rSCAN predicts that CuAlCr4S8 (#216) (+2% biaxial strain in the (111) plane) has a max. atomic spin moment m_s of 2.809 μB. Measurements on unstrained CuAlCr4S8 (F-43m) find an ordered moment of 2.2 μB (for Cr, 2 K, powder neutron diffraction). PW91 predicts that Ti4Ni7Ge6 (#229) (remark: doubtful: it includes the strain energy of another functional's geometry) has a ΔH_f of -0.49 eV/atom. GGA-PBEsol predicts that strontium aluminum tantalate (#148) has a static relative permittivity of 24.8. Measurements on SrAl0.5Ta0.5O3 (alloy, cubic perovskite, Fm-3m) find a static permittivity of 11.8 (90 K, at 10 kHz). GFN1-xTB (tight binding) gives SnSiGe2 (I-42d) (-3% biaxial strain in the (001) plane) an E_strain of 14.81 meV atom⁻¹ and a mean in-plane stress σ_∥ (positive = tensile) of -3.217 GPa.